{"formula": "ScMnAsO", "sg": "P4/nmm", "case": "neutral Sc interstitial, 32-atom cell", "xc": "HISS", "remark": "doubtful", "total spin moment m_s of the cell [Bohr magnetons]": 36.69}
{"formula": "tetragonal Y2Sc2Cu4O4TeSe3", "sg": "I4mm", "xc": "DFT-r2SCAN", "crystallographic density D_x [g/cc]": 6.101, "average nearest-neighbor distance [Å]": 2.334, "cell length a [Å]": 5.388, "length of lattice vector c [Å]": 17.82, "average distance from Se to its 4 nearest neighbors [Å]": 2.514, "average distance from Te to its 4 nearest neighbors [Å]": 2.616}
{"formula": "rhombohedral TaV3Te8", "sg": "R-3m", "xc": "rev-vdW-DF2", "enthalpy of formation [eV atom⁻¹]": -0.30}
{"formula": "tetragonal WPd5Cu4", "sg": "P4/mmm", "xc": "EAM (force field)", "remark": "doubtful: it relaxed to a cell whose proportions differ from the given one's by over 8%", "c44 [GPa]": 70.12, "Poisson's ratio from the Hill-averaged bulk and shear moduli": 0.378, "polycrystalline P-wave velocity [km/s]": 4.263, "polycrystalline transverse sound velocity [km/s]": 1.888, "θ_D from the mean sound velocity [K]": 262.4}
{"formula": "trigonal VTaNbC3", "sg": "P3m1", "case": "neutral tantalum monovacancy (site 2 of 2), 48-atom supercell, elemental reference states", "xc": "BEEF-vdW", "remark": "doubtful: it includes the strain energy of another functional's geometry", "defect formation energy [eV]": 3.83}
{"formula": "orthorhombic MgSi2O5", "sg": "Cmcm", "xc": "DFT-PBEsol", "minimum optical phonon frequency ω_min at the Γ point (imaginary modes negative) [1/cm]": 156.7}
{"formula": "orthorhombic HfTa5Mo6", "sg": "Immm", "xc": "r²SCAN+SOC", "remark": "doubtful: it includes the strain energy of another functional's geometry", "enthalpy of formation [eV atom⁻¹]": -0.16}
{"formula": "tetragonal dizirconium silicide", "sg": "I4/mcm", "case": "tin incorporated on the silicon sublattice, 1 out of 8", "xc": "DFT (LDA)", "near-Fermi-level density of states (DOS, window half-width ≈ 0.4 eV) [states/eV per atom]": 0.628}
{"formula": "trigonal Zr2Ta2Se7S", "sg": "P-3m1", "case": "intermediate pair configuration", "xc": "vdW-DF3-opt1", "remark": "doubtful: it includes the strain energy of another functional's geometry", "pair binding energy (negative = bound) [eV]": 0.025}
{"formula": "trigonal Cs2TcF6", "sg": "P-3m1", "case": "potassium incorporated on the cesium sublattice, doped with 25% potassium", "xc": "DFT-r2SCAN", "near-Fermi-level density of states (DOS, window half-width ≈ 0.4 eV) [states/eV per atom]": 0.932}
{"formula": "MgOsO4", "sg": "P2/c", "xc": "SOGGA", "remark": "doubtful: it includes the strain energy of another functional's geometry", "enthalpy of formation [eV atom⁻¹]": -1.53}
{"formula": "orthorhombic Y6Co2Zn", "sg": "Immm", "case": "hafnium incorporated on the yttrium sublattice (13-fold site), 1 out of 24", "xc": "DFT-PBEsol", "energy of substitution [eV]": 0.26}
{"formula": "monoclinic Ca2NbN3 (001)", "sg": "C2/c", "case": "10.5 Å thick", "xc": "DFT-r2SCAN", "IP [eV]": 3.67}
{"formula": "cubic MgScIrNi (110)", "sg": "F-43m", "case": "6.6 Å thick", "xc": "DFT-HSE06", "work function [eV]": 4.04}
{"formula": "tetragonal Al8NP7", "sg": "P-4m2", "case": "neutral nitrogen monovacancy, 64-atom supercell, elemental reference states", "xc": "DFT-r2SCAN", "defect formation energy [eV]": 4.93}
{"formula": "monoclinic Cd2Zn6SeSTe6", "sg": "Cm", "xc": "DFT-r2SCAN", "enthalpy of formation [eV atom⁻¹]": -0.63}
{"formula": "tetragonal KIn2ClBr2", "sg": "I4/mmm", "xc": "DFT-HSE06", "theoretical electronic band gap [eV]": 1.94}
{"formula": "tetragonal ScRuNiSi2 (100)", "sg": "I-4m2", "case": "11.5 Å thick", "xc": "HSE12s", "work function [eV]": 4.49}
{"formula": "cubic Co4AgSe8", "sg": "F-43m", "xc": "PET-OMat-S (machine-learned potential)", "polycrystalline P-wave velocity [km/s]": 3.467, "polycrystalline transverse sound velocity [km/s]": 1.551, "θ_D from the mean sound velocity [K]": 191.4}
{"formula": "rhombohedral Mg2IrCuO6", "sg": "R3", "case": "neutral copper monovacancy, supercell size: 40 atoms", "xc": "mBEEF", "near-Fermi-level density of states (DOS, window half-width ≈ 0.4 eV) [states/eV per atom]": 0.599}
{"formula": "Ni4ZnO5", "case": "(001)-cut slab, ~7 Å thick ({110} of the parent cubic lattice), outermost Ni replaced by Co", "xc": "PBEsol+DMFT", "theoretical electronic band gap [eV]": 2.56}
{"formula": "beta-moly disilicide", "sg": "P6222", "xc": "MACE-MPA-0 (machine-learned potential)", "mean atomic volume [A^3/atom]": 13.5, "lab value": "MoSi2 (I4/mmm): volume 13.42 Å³/atom (diffraction)"}
{"formula": "trigonal AuSnBi", "sg": "P3m1", "xc": "PET-OMat-S (machine-learned potential)", "enthalpy of formation [eV atom⁻¹]": -0.06}
{"formula": "tetragonal La2MoO6", "sg": "I41/acd", "xc": "DFT-PBEsol", "cell length a [Å]": 5.736, "length of lattice vector c [Å]": 31.93}